{"compound": "MgCN2", "space_group": "I-42d", "method": "hybrid DFT (HSE06)", "net magnetic moment μ [μB per atom]": 0.00}
{"compound": "BeCO3", "space_group": "R-3c", "method": "DFT (r2SCAN)", "density [g/cc]": 3.21, "E_compound − E_competing phases [meV atom⁻¹]": 272, "cohesive energy [eV per atom]": 5.78}
{"compound": "Te2O5", "space_group": "C2/c", "method": "r2SCAN+rVV10", "heat of formation [eV per atom]": -1.01}
{"compound": "CoTmCsS3", "space_group": "Cmcm", "method": "hybrid DFT (HSE06)", "remark": "4f levels left out", "theoretical direct gap E_g^dir [eV]": 2.54}
{"compound": "Ti3K2O7", "space_group": "P2_1/m", "system": "temperature: 300", "method": "r2SCAN+U", "lattice thermal conductivity along the most conductive direction at 300 K (BTE, r2SCAN+U) [W/(m K)]": 5.77, "directionally averaged isotopically pure lattice thermal conductivity κ_lat at 300 K from the Boltzmann transport equation with r²SCAN+U [W/(m K)]": 3.88, "four-phonon scattering fraction for heat-carrying modes at 300 K from the Boltzmann transport equation with r2SCAN+U [%]": 6.0, "thermal-conductivity-weighted median phonon mean free path Λ_50 at 300 K (Boltzmann transport, r2SCAN with Hubbard U) [nm]": 35.9, "lattice thermal conductivity along the a axis at 300 K from the Boltzmann transport equation with r2SCAN+U [W/(m K)]": 3.69, "κ_lat,b (300 K, BTE, r²SCAN+U) [W/(m K)]": 5.77}
{"compound": "BiHg4Sr4K8Sb3As4", "space_group": "Pm", "method": "HSE06 with spin-orbit coupling", "overall single-axis fraction of the CBM spin texture (HSE06) [%]": 99, "HSE06-calculated overall uniaxial share of spin polarisation at the valence band edge [%]": 90}
{"compound": "NaC5AsO", "space_group": "R3m", "method": "r2SCAN+rVV10", "density [g/cc]": 1.97, "E_compound − E_competing phases [meV atom⁻¹]": 913, "cohesive energy [eV per atom]": 5.31}
{"compound": "RbIn5Te8", "space_group": "I-4m2", "method": "r2SCAN+rVV10", "heat of formation [eV per atom]": -0.53}
{"compound": "Hg3AlSn2F9", "space_group": "C2/m", "method": "B3LYP", "heat of formation [eV per atom]": -2.31}
{"compound": "Sr3SnS4", "space_group": "R3m", "method": "hybrid DFT (HSE06)", "theoretical energy gap [eV]": 1.62}
{"compound": "SnTiO4", "space_group": "Pnc2", "system": "gap: HSE06, wavelength: 589, thickness: 500", "method": "DFT (r2SCAN)", "theoretical E_P at the smallest direct gap [eV]": 0.01}
{"compound": "Sn2Ag3Ge3P6", "space_group": "I-43m", "method": "r2SCAN+rVV10", "average volume per atom [Å³ per atom]": 20.6, "experimental value": "volume = 20.26 Å³/atom (diffraction)"}